Calculated properties

Q: What does LAK give for GdB3O6 (C2/c)?
A: The calculated max. energy gap near E_F is 5.245 eV and the calculated HOMO-LUMO gap is 5.245 eV.

Q: What does r2SCAN give for Rb2ZnNiCl6 (P-3)?
A: The calculated max. energy gap near E_F is 2.461 eV and the calculated HOMO-LUMO gap is 2.461 eV.

Task: estimate the PBE+D3(BJ) result for the neutral O interstitial in tungstenite (tungsten(IV) sulfide) (P63/mmc) (under +2% of biaxial strain in the (0001) plane, 24-atom cell).
Answer: calculated max. energy gap near E_F 0.513 eV and calculated HOMO-LUMO gap 0.513 eV
Measurements on undoped WS2 (P63/mmc) find a band gap of 1.4 eV (indirect, bulk).

Q: What does PBE give for ZnO (zinc monoxide) (P42/mnm)?
A: The calculated max. energy gap near E_F is 1.056 eV and the calculated HOMO-LUMO gap is 1.056 eV.
Measurements on ZnO (phase not stated) find a band gap of 3.37 eV (intrinsic ZnO).

Task: estimate the PBEsol result for Ge2SiN4 (I-42d).
Answer: calculated max. energy gap near E_F 2.598 eV and calculated HOMO-LUMO gap 2.598 eV

Task: estimate the r2SCAN+rVV10 result for Cd substituting for Na (4-fold site) in Na2CrO4 (Cmcm) (1 in 12).
Answer: calculated max. energy gap near E_F 2.460 eV and calculated HOMO-LUMO gap 0.355 eV

Task: estimate the LDA result for Cl substituting for O (4-fold site) in LaLuO3 (Pnma) (8.33% Cl).
Answer: calculated max. energy gap near E_F 3.724 eV and calculated HOMO-LUMO gap 0.000 eV
Experiment gives undoped LaLuO3 (perovskite, Pnma) an optical gap of 5.6 eV.

Task: estimate the PBE+D3(BJ) result for a Sb dopant on a Se site (next to 1 Mg and 3 Zn) in Mg3Zn3TeSe5 (P31m) (20% Sb) (remark: doubtful).
Answer: calculated max. energy gap near E_F 1.392 eV

Q: What does HSE06 give for Na2PdC2 (P-3m1) (under -1.2% of biaxial strain in the (0001) plane (on the ordered crystal's own axes))?
A: The calculated max. energy gap near E_F is 1.561 eV and the calculated HOMO-LUMO gap is 1.561 eV.
Measurements on unstrained Na2PdC2 (P-3m1) find a smallest direct gap of 2.09 eV (powder, diffuse reflectance).

Task: estimate the RPBE result for Y3ScO6 (R3).
Answer: calculated max. energy gap near E_F 4.765 eV and calculated HOMO-LUMO gap 4.765 eV

Q: What does PBEsol+D3(BJ) give for a Te dopant on an As site in Al2AsSb (P-4m2) (1 in 8)?
A: The calculated max. energy gap near E_F is 0.717 eV and the calculated HOMO-LUMO gap is 0.000 eV.

Task: estimate the r2SCAN+D3(BJ) result for Br substituting for Se in WMo3S6Se2 (Pmm2) (1 in 4) (remark: doubtful: the moment doesn't fit the electron count, so bands are partly filled on this k-mesh).
Answer: calculated max. energy gap near E_F 0.572 eV and calculated HOMO-LUMO gap 0.000 eV

Task: estimate the PBE0@PBE result for Mg3ZnO4 (P4/mmm) (under +1.6% of biaxial strain in the (001) plane).
Answer: calculated max. energy gap near E_F 4.542 eV and calculated HOMO-LUMO gap 4.542 eV

Task: estimate the PBE+D3 result for SnSiO4 (Pc).
Answer: calculated max. energy gap near E_F 2.709 eV and calculated HOMO-LUMO gap 2.709 eV

Q: What does PBE0 give for a neutral vacancy on the H sublattice (4-fold site) in cotunnite-type calcium dihydride (Pnma) (24-atom cell) (remark: doubtful)?
A: The calculated max. energy gap near E_F is 2.364 eV, the calculated HOMO-LUMO gap is 2.188 eV, the total spin moment per cell is 1 μB and the maximum site-projected spin moment is 0.058 μB.

Q: What does HSE06 give for Mg2TeS (P-4m2)?
A: The calculated max. energy gap near E_F is 2.463 eV and the calculated HOMO-LUMO gap is 2.463 eV.

Q: What does LDA give for Te6O11Br2 (Cmcm)?
A: The calculated max. energy gap near E_F is 2.556 eV and the calculated HOMO-LUMO gap is 2.556 eV.

Task: estimate the PBEsol result for a neutral vacancy on the As sublattice (site 1 of 2) in Ga4PAs3 (Amm2) (under -1.5% of biaxial strain in the (001) plane, 48-atom cell).
Answer: calculated max. energy gap near E_F 0.383 eV and calculated HOMO-LUMO gap 0.000 eV
Measurements on Ga4PAs3 (alloy, F-43m) find a band gap of 1.72 eV (film, photoluminescence).

Q: What does HSE06@PBE give for the neutral O interstitial in HfSn3C4 (P-43m) (32-atom cell)?
A: The calculated max. energy gap near E_F is 2.113 eV and the calculated HOMO-LUMO gap is 2.113 eV.

Task: estimate the HSE06+D3(BJ) result for TiSnS3Se (P3m1) (under +1.6% of biaxial strain in the (0001) plane).
Answer: calculated max. energy gap near E_F 0.751 eV and calculated HOMO-LUMO gap 0.751 eV

Task: estimate the LDA result for a Ge dopant on an In site (site 1 of 2) in CdIn2S4 (cadmium thioindate) (Ama2) (1 in 8).
Answer: calculated max. energy gap near E_F 0.497 eV and calculated HOMO-LUMO gap 0.000 eV
Measurements on undoped CdIn2S4 (spinel, Fd-3m) find a band gap of 2.3 eV.

Q: What does HSEsol give for a Sc dopant on an Y site in NaYF4 (sodium yttrium tetrafluoride) (R-3m) (1 in 4)?
A: The calculated max. energy gap near E_F is 8.317 eV and the calculated HOMO-LUMO gap is 8.317 eV.

Task: estimate the AM05 result for a P dopant on a C site (next to 3 Si and 1 Ti) in TiSiC2 (R3m) (12.5% P).
Answer: calculated max. energy gap near E_F 0.942 eV and calculated HOMO-LUMO gap 0.000 eV

Q: What does PBE0 give for N substituting for O (site 6 of 6) in MgZnO2 (P3m1) (1 in 18) (remark: doubtful: the run may have ended in a false, metastable or unconverged electronic or spin state)?
A: The calculated max. energy gap near E_F is 2.754 eV, the calculated HOMO-LUMO gap is 0.000 eV, the total spin moment per cell is 0.000 μB and the maximum site-projected spin moment is 0.000 μB.
Experiment gives MgZnO2 (alloy, P63mc) a band gap of 4.5 eV (film).

Task: estimate the r2SCAN result for neutral P on the Al site (next to 2 As, 1 P and 1 Sb) in Al4PAs2Sb (Pmm2) (32-atom cell).
Answer: calculated max. energy gap near E_F 0.329 eV and calculated HOMO-LUMO gap 0.329 eV

Task: estimate the r2SCAN result for Ag substituting for Cd (site 1 of 2) in MgCdZnO3 (Cm) (25% Ag).
Answer: calculated max. energy gap near E_F 0.616 eV and calculated HOMO-LUMO gap 0.194 eV

Q: What does PBE+D3 give for a neutral vacancy on the Ga sublattice in In3GaSbP3 (R3m) (32-atom cell)?
A: The calculated max. energy gap near E_F is 0.298 eV and the calculated HOMO-LUMO gap is 0.000 eV.

Q: What does HSE06@PBE give for Rb2Li2SeS (P21/m)?
A: The calculated max. energy gap near E_F is 3.464 eV and the calculated HOMO-LUMO gap is 3.464 eV.

Q: What does HSE06 give for A-type yttrium sesquioxide (P-3m1)?
A: The calculated max. energy gap near E_F is 5.790 eV and the calculated HOMO-LUMO gap is 5.790 eV.
In the lab, Y2O3 (Ia-3) shows a band gap of 5.6 eV (approximate).

Task: estimate the HSE06 result for Sc2InAlN4 (R-3m).
Answer: calculated max. energy gap near E_F 2.569 eV and calculated HOMO-LUMO gap 2.569 eV

Q: What does PBEsol give for neutral Zr on the Hf site (site 3 of 3) in ZrHf3O8 (Pmmm) (24-atom cell)?
A: The calculated max. energy gap near E_F is 3.616 eV and the calculated HOMO-LUMO gap is 3.616 eV.

Task: estimate the revPBE result for HfOS (hafnium oxysulfide) (P213).
Answer: calculated max. energy gap near E_F 2.907 eV and calculated HOMO-LUMO gap 2.907 eV